crystal & symmetry & system & theory & remark & result & experiment \\
\hline
wolframite-type MoNiO$_4$ & P2/c & biaxial ε$_∥$ = -3%, (001) plane & GGA-PBEsol & - & maximum spin magnetic moment on a single atom 1.392 Bohr magnetons; strain energy per atom 17.40 meV atom⁻¹; direction-averaged in-plane stress σ$_{ip}$ (positive for tension) -9.065 GPa & unstrained MoNiO4 (C2/m): ordered moment 1.45 μB (for Ni, 1.5 K, neutron powder diffraction) \\
hexagonal Kr & P6$_3$/mmc & - & r²SCAN+D3(BJ) & - & VRH shear modulus G 1.90 GPa; aggregate Young's modulus Y (VRH) 4.75 GPa; ΔE vs. FCC -0.01 meV atom⁻¹; Poisson's ratio (Voigt–Reuss–Hill average) 0.249 & - \\
orthorhombic Ge$_3$SeTe$_2$ & Pmmn & biaxial ε$_∥$ = +2%, (100) plane & GGA-PBEsol & - & strain energy per atom 5.696 meV atom⁻¹; direction-averaged in-plane stress σ$_{ip}$ (positive for tension) 1.895 GPa & - \\
BaGe2O3 & C2/c & at 2 GPa & G0W0+BSE & - & median of the optical transition energies 6.204 eV & - \\
tetragonal Hf$_2$Ge & I4/mcm & uniaxially strained by +1.5% along [110] & WC & - & mean density of states in a window of roughly ±0.2 eV centred on E$_F$ 0.424 states/eV per atom & - \\
tetragonal TaFeCa$_2$O$_6$ & P4/mmm & - & TPSS & doubtful: it includes the strain energy of another functional's geometry & enthalpy of formation -2.56 eV atom⁻¹ & - \\
Ca3Fe2CuO8 & Pmmm & - & r²SCAN & - & theoretical band gap 0.00 eV & - \\
monoclinic InSn$_2$Te$_4$ & P2/m & - & MACE-MPA-0 (machine-learned potential) & - & cell volume per atom 33.7 Å3/atom & - \\
tetragonal InCd$_2$Sc$_3$ & P4/mmm & biaxial ε$_∥$ = +2.4%, (100) plane & r²SCAN & - & lattice parameter c 10.87 Å; mass density 5.863 g/cc; mean nearest-neighbor separation 3.069 Å; shortest Cd nearest-neighbour distance 3.050 Å; largest Cd–ligand distance in the first coordination shell 3.082 Å; strain along the (100) plane normal -3.126 % & - \\
monoclinic Hg$_2$MgSTe$_2$ & Cm & - & HSE06 & - & theoretical band gap 0.85 eV & - \\
triclinic NiRhVTa$_5$ & P1 & ordered P1 structure with 50% unlike-atom pairs & GGA-PBEsol & - & cell volume per atom 15.8 Å3/atom & - \\
HfTiTa2Si4 & Pmmm & - & MACE-MPA-0 (machine-learned potential) & - & cell volume per atom 15.8 Å3/atom & - \\
Ca3Ta2O3Te4 & P63 & - & GGA-PBEsol & - & enthalpy of formation -1.73 eV atom⁻¹ & - \\
monoclinic GaAlK$_2$Se$_4$ & C2 & ordered C2 structure with 33% unlike-atom pairs & GGA-PBEsol & - & cell volume per atom 29.3 Å3/atom & - \\
tetragonal Ag$_{10}$TiHf & I4/mmm & - & AM05 & - & mean density of states in a window of roughly ±0.4 eV centred on E$_F$ 0.572 states/eV per atom & - \\
Li2CuPS4 & Pc & - & PET-MAD-S 1.6 (machine-learned potential) & - & bulk modulus B$_0$ 45 GPa & - \\